DFT results

1. SrMgSi4 (space group #191): PBEsol volume 19 Å³ per atom
2. Sc3Co (space group P63/mmc): PET-OMat-S (machine-learned potential) volume 19 Å³ per atom
3. Ag2CdZrSe2Te2 (space group #42): r2SCAN+rVV10 volume 30 Å³ per atom
4. ordered W0.5Mo0.5 (space group #65): PET-OMAD-S (machine-learned potential) volume 16 Å³ per atom
5. TaPt2 (space group Immm), at 6 GPa: PBEsol volume 15 Å³ per atom [measured: TaPt2 (Cmcm) at ambient pressure: volume = 15.90 Å³/atom (diffraction)]
6. ordered Hf0.5Ti1.5CN (space group #139): GFN1-xTB (tight binding) volume 10 Å³ per atom
7. BaLaPt2Bi2 (space group #164): r2SCAN volume 29 Å³ per atom
8. Mn2CoZn (space group P4mm): PET-OMat-S (machine-learned potential) volume 12 Å³ per atom
9. WRu2Cu (space group #225): r2SCAN+SOC volume 14 Å³ per atom
10. TiO2 (space group Pna21): r2SCAN volume 24 Å³ per atom [measured: TiO2 (P42/mnm): volume = 10.39 Å³/atom (300 K, diffraction)]
11. LuScZnIn (space group #139), -1.5% biaxial strain in the (110) plane: SG4 volume 21 Å³ per atom
12. FrCu3S2 (space group #164): PBEsol volume 27 Å³ per atom